Computed values

PBEsol run on α-PbO2-type SnO2 (Pbcn), +3.6% shear strain between [010] and [100] finished: calculated bandgap energy = 1.21 eV [measured: SnO2 (Pbcn): band gap 3.74 eV (film, optical transmission)]
OFR2 run on sphalerite-type CdTe finished: calculated bandgap energy = 0.95 eV [measured: band gap 1.45 eV (cubic)]
HSE06 run on HgZn2SbI3 (#6) finished: calculated bandgap energy = 1.12 eV
HSE06 run on Ta2AlLuO8 (#10) finished: calculated bandgap energy = 3.91 eV
TASK run on ZnHgCd2Te4 (#156), +2.25% shear strain between [0001] and [11-20] finished: calculated bandgap energy = 1.13 eV
QSGW run on NbSrNO2 (#99), +4.5% shear strain between [100] and [001] finished: calculated bandgap energy = 3.85 eV [measured: unstrained NbSrNO2 (alloy, I4/mcm): band gap 1.9 eV (optical absorption edge)]
r²SCAN run on B4P2AsSb (#25), at 15 GPa finished: calculated bandgap energy = 0.71 eV
LDA run on Cd5S2Se3 (I-4m2) finished: calculated bandgap energy = 0.52 eV
HSE06 run on Cu4SnSiS6 (Cm), -2.4% biaxial strain in the (001) plane finished: calculated bandgap energy = 1.47 eV [measured: unstrained Cu2Sn0.5Si0.5S3 (alloy, Cc): band gap 1.4 eV]
r²SCANh run on MgSn2Pb2Te5 (#160) finished: calculated bandgap energy = 0.81 eV
HSE06 run on Ba2HfSe4 (I4/mmm) finished: calculated bandgap energy = 1.17 eV
ωB97X run on Al2GaP2As (#156), +2% uniaxial strain along [11-20], other dimensions held finished: calculated bandgap energy = 6.53 eV
r²SCAN+SOC run on Pt2K4SeS3 (#5) finished: calculated bandgap energy = 1.37 eV
PBEsol run on Al2ScYO6 (#148) finished: calculated bandgap energy = 4.82 eV
HSE12s run on SnZn2AuCa (#107), on the lattice of CaAuZn2Ge finished: calculated bandgap energy = 0.00 eV
HSE06 run on HInSe2 (#160) finished: calculated bandgap energy = 1.96 eV
HSEsol+SOC run on MgZnTe2 (I-42d), -0.5% biaxial strain in the (110) plane finished: calculated bandgap energy = 2.44 eV
HSE06 run on Nb2TaC2 (#12) finished: calculated bandgap energy = 0.00 eV
evGW@r²SCAN run on GaIn4P3As2 (#44) finished: calculated bandgap energy = 1.05 eV
HSE06 run on CuPSe (#31) finished: calculated bandgap energy = 0.00 eV
DD-r²SCANH run on ZrPtGe (F-43m), -4.5% biaxial strain in the (001) plane finished: calculated bandgap energy = 1.40 eV
PBEsol run on Al2Ni3Ca (#191), at 8 GPa finished: calculated bandgap energy = 0.00 eV
HSE06 run on Ti4IrAg (P4/mmm), at 2 GPa finished: calculated bandgap energy = 0.00 eV
HSE06 run on Mn2N (#194), +3.6% biaxial strain in the (0001) plane finished: calculated bandgap energy = 0.00 eV
HISS run on Zn4MgSe2Te3 (#119) finished: calculated bandgap energy = 2.51 eV
mTASK run on AlTe (#225) finished: calculated bandgap energy = 0.00 eV
HSE06 run on Mg5GaSn (P4/mmm) finished: calculated bandgap energy = 0.00 eV
rVV10 run on Sn2Pd2SeS5 (#8) finished: calculated bandgap energy = 0.75 eV
PBEsol run on CsIO3 (#31) finished: calculated bandgap energy = 2.69 eV [measured: CsIO3 (R3m): band gap 4.2 eV (powder)]
LDA run on Au2LaSrSb2 (#164) finished: calculated bandgap energy = 0.00 eV
PBEsol0 run on ZrVI6 (P-31m), at 4 GPa (remark: not the ground state) finished: calculated bandgap energy = 1.87 eV
vdW-DF-C09 run on AlInN2 (#160) finished: calculated bandgap energy = 0.98 eV [measured: Al0.5In0.5N (alloy, wurtzite, P63mc): optical gap 2.56 eV (film, sputtered on sapphire, degenerate n-type 10^20-10^21 cm-3, Burstein-Moss shifted)]